Computed values

Crystal	Symmetry	Case	experiment	Functional	Remark	Result
monoclinic Ba₃LaAlGeO₈	P2₁	-	-	DFT-HSE06	-	calculated band gap 5.67 eV
tetragonal NdTeSe	P4/nmm	-	-	r2SCAN+rVV10	4f moments left out	net magnetic moment 0.00 μB per atom
tetragonal Sc₂O₂Se	I4/mmm	-	-	HSEsol	-	formation energy -3.17 eV per atom
Ge3AsP3	Pnma	temperature: 300	-	DFT-r2SCAN	-	lattice thermal conductivity in its best direction at 300 K by the Boltzmann equation in r2SCAN 37.99 W/(m K); mean lattice thermal conductivity with one isotope of each element at 300 K by the Boltzmann equation in r2SCAN 18.46 W/(m K); share of the heat-carrying phonons' scattering that is by four-phonon collisions at 300 K by the Boltzmann equation in r2SCAN 8.2 %; free path beyond which half of the heat is carried at 300 K by the Boltzmann equation in r2SCAN 110.3 nm; lattice thermal conductivity along a at 300 K by the Boltzmann equation in r2SCAN 3.37 W/(m K); lattice thermal conductivity along b at 300 K by the Boltzmann equation in r2SCAN 8.21 W/(m K)
Li2PdSn	F-43m	-	-	DFT-r2SCAN	-	shear modulus 31 GPa; Young's modulus 82 GPa
BaSrSi	F-43m	-	-	r2SCAN+rVV10	-	formation energy -0.42 eV per atom
monoclinic In₄SeS₃	Pm	-	-	DFT-HSE06	-	calculated band gap 1.63 eV
cubic Li₂TlAl	F4̄3m	-	-	r2SCAN, for the best-conducting or the mean polarisation	above a zero of ε1 at 0.48 eV that is too damped to count	energy of the lowest plasmon for the best-conducting or the mean polarisation 11.77 eV
monoclinic LuB₃O₆	Cc	-	-	DFT-r2SCAN	-	volume 10.8 Å³ per atom
orthorhombic Y₂InN₃	Immm	-	-	DFT-HSE06	-	complexity factor of the holes in HSE06 5.2; hole mass in HSE06, in the lightest direction 0.48 mₑ; hole mass in HSE06, in the heaviest direction 1.04 mₑ; least vertical distance from the holes' band to the next, near its edge, in HSE06 0.04 eV; assured complexity factor of the holes in HSE06 2.0; assured density-of-states mass of the holes in HSE06 1.07 mₑ
HfZrSe2S4	Pm	-	-	r2SCAN+rVV10	-	calculated band gap 0.97 eV
monoclinic Ge₄O₃Se₅	P2	-	-	DFT-r2SCAN	-	shear modulus 14 GPa; Young's modulus 36 GPa
tetragonal Ag₂BeSiO₄	I4̄	temperature: 300	-	Boltzmann equation in the hybrid HSE06	-	mean lattice thermal conductivity in HSE06 at 300 K 3.26 W/(m K); lattice thermal conductivity in its worst direction at 300 K by the Boltzmann equation in HSE06 2.90 W/(m K); ratio of the best direction's lattice thermal conductivity to the worst's at 300 K by the Boltzmann equation in HSE06 1.18; mean width of the phonons, as a share of their frequency, in HSE06 at 300 K 3.5 %; share of the lattice thermal conductivity that is tunnelling between modes at 300 K by the Boltzmann equation in HSE06 11.00 %
γ-dinickel orthosilicate	-	-	volume 9.30 Å³/atom (293 K, diffraction)	r2SCAN+U	-	volume 9.3 Å³ per atom
tetragonal BaSnSb₂	I4̄2d	temperature: 300, bands: hse06, doping: 20	-	r2SCAN's bands fitted to HSE06's (with spin-orbit coupling)	-	band gap of the bands used, in HSE06 with spin-orbit coupling, negative for an overlap -0.13 eV
Li3SrNiBi5	P4/nmm	-	-	r2SCAN+rVV10	-	volume 25.9 Å³ per atom
rhombohedral PbZr₂SnSe₆	R3̄	-	-	r2SCAN, without spin-orbit coupling, over all directions	-	mean electron effective mass 1.47 electron masses
monoclinic Te₅Se (001)	P2/c	-	-	DFT-r2SCAN	-	surface energy 0.06 J/m²
SrCu2O4	Fmmm	-	-	r2SCAN+U	-	bulk modulus 78 GPa
Hg3Cd3Zn2S8	R3m	temperature: 300	-	Boltzmann equation in r2SCAN+rVV10	-	mean lattice thermal conductivity at 300 K by the Boltzmann equation in r2SCAN 1.12 W/(m K); lattice thermal conductivity in its worst direction at 300 K by the Boltzmann equation in r2SCAN 1.09 W/(m K); ratio of the best direction's lattice thermal conductivity to the worst's at 300 K by the Boltzmann equation in r2SCAN 1.05; mean width of the phonons, as a share of their frequency, in r2SCAN with dispersion forces at 300 K 3.4 %; share of the lattice thermal conductivity that is tunnelling between modes at 300 K by the Boltzmann equation in r2SCAN 14.10 %
Ca2(BO3)Cl	P21/c	-	-	DFT-HSE06	-	calculated least direct gap 6.47 eV
calcite-type GaBO3	R-3c	temperature: 300, grain: 20	-	DFT-r2SCAN	-	lattice thermal conductivity along c at 300 K by the Boltzmann equation in r2SCAN 17.53 W/(m K)
cubic Sr₄Re₆O₁₉	Pn3̄	-	-	DFT-r2SCAN	the magnetic order is undecided	net magnetic moment 0.00 μB per atom
cubic lutetium hydride oxide (110)	F4̄3m	-	-	DFT-r2SCAN	-	surface energy 1.22 J/m²